DFT results

Crystal & Symmetry & Theory & Unit-cell parameter a [Å] & b [Å] & Cell parameter along the c axis [Å] & experimental value \\
\hline
orthorhombic CdCsDySe₃ & Cmcm & PBE0 & 4.279 & 16.200 & 11.150 & a = 4.242, b = 15.827, c = 11.083 Å (153 K, diffraction, on the paper's own axes) \\